HISS run on Ag2Al5 (C2/m, #12), constrained to the Co2Al5 lattice finished: electronic density of states near the Fermi level (within about 0.2 eV) = 0.245 states/eV per atom
GGA-PBEsol run on CoMoN2 (P63/mmc), on the lattice of CdMoN2 finished: electronic density of states near the Fermi level (within about 0.2 eV) = 0.740 states/eV per atom, spin polarization P close to the Fermi level = -86.06 %, maximum local spin moment = 2.418 μ_B
DFT-LDA run on NbNi2Al (P4/mmm, #123), constrained to the NbPd2Al lattice finished: electronic density of states near the Fermi level (within about 0.2 eV) = 0.825 states/eV per atom, average band velocity magnitude at EF = 3.693 10⁵ m/s
DFT-LDA run on Pd2InTi (P4/mmm) finished: electronic density of states near the Fermi level (within about 0.2 eV) = 0.614 states/eV per atom, average band velocity magnitude at EF = 3.294 10⁵ m/s
DFT-LDA run on TiPdGe (P-62m), +1.2% biaxial strain in the (0001) plane finished: electronic density of states near the Fermi level (within about 0.2 eV) = 0.490 states/eV per atom, E_strained − E_unstrained = 1.995 meV atom⁻¹, mean in-plane stress σ∥ (positive = tensile) = 1.878 GPa
r²SCAN+SOC run on Cd3In (Pm-3m, #221) finished: electronic density of states near the Fermi level (within about 0.2 eV) = 0.315 states/eV per atom, average band velocity magnitude at EF = 14.17 10⁵ m/s
HSE run on Sc6TaNbO2 (Fm-3m, #225) finished: electronic density of states near the Fermi level (within about 0.2 eV) = 0.975 states/eV per atom
r²SCAN run on BaMg3La2 (P4/mmm) finished: electronic density of states near the Fermi level (within about 0.2 eV) = 0.916 states/eV per atom
GGA-PBEsol run on Sr2FeAuP2 (P-6m2, #187) (remark: not the ground state) finished: electronic density of states near the Fermi level (within about 0.2 eV) = 0.812 states/eV per atom, spin polarization P close to the Fermi level = -77.86 %, GH = 35.88 GPa, Young's modulus (Voigt–Reuss–Hill average) = 91.86 GPa, elastic modulus C11 = 135.6 GPa, elastic modulus C12 = 57.05 GPa
r²SCAN run on B19 TiAu (Pmma, #51) finished: electronic density of states near the Fermi level (within about 0.2 eV) = 0.756 states/eV per atom, average band velocity magnitude at EF = 3.618 10⁵ m/s, spin polarization P close to the Fermi level = 6.41 %, maximum local spin moment = 0.992 μ_B [expt.: ordered moment = 0.15 μB (orthorhombic Pmma, for Ti, neutron diffraction)]
OFR2 run on SbRh3 (Pm-3m, #221), +2.4% biaxial strain parallel to (001), zero out-of-plane strain finished: electronic density of states near the Fermi level (within about 0.2 eV) = 0.571 states/eV per atom, average band velocity magnitude at EF = 3.210 10⁵ m/s, E_strained − E_unstrained = 24.81 meV atom⁻¹, mean in-plane stress σ∥ (positive = tensile) = 10.96 GPa
r²SCAN+SOC run on Ga5N2P2Sb (R3m) (remark: doubtful) finished: electronic density of states near the Fermi level (within about 0.2 eV) = 0.154 states/eV per atom
DFT-LDA run on nickel(II) telluride (NiTe) (R-3m, #166) finished: electronic density of states near the Fermi level (within about 0.2 eV) = 0.679 states/eV per atom, average band velocity magnitude at EF = 5.027 10⁵ m/s
LDA+SOC run on NbTiMoS6 (P3m1, #156) finished: electronic density of states near the Fermi level (within about 0.2 eV) = 0.505 states/eV per atom
HSE run on Cu3Au-type Mn3Ge, +2% biaxial strain parallel to (001), zero out-of-plane strain finished: electronic density of states near the Fermi level (within about 0.2 eV) = 0.559 states/eV per atom, spin polarization P close to the Fermi level = -51.35 %, maximum local spin moment = 4.392 μ_B [expt.: unstrained Mn3Ge (Pm-3m): ordered moment = 0.87 μB (powder, for Mn, saturation magnetisation per Mn)]
vdW-DF-C09 run on BaPtGa (P4/nmm, #129) finished: electronic density of states near the Fermi level (within about 0.2 eV) = 0.697 states/eV per atom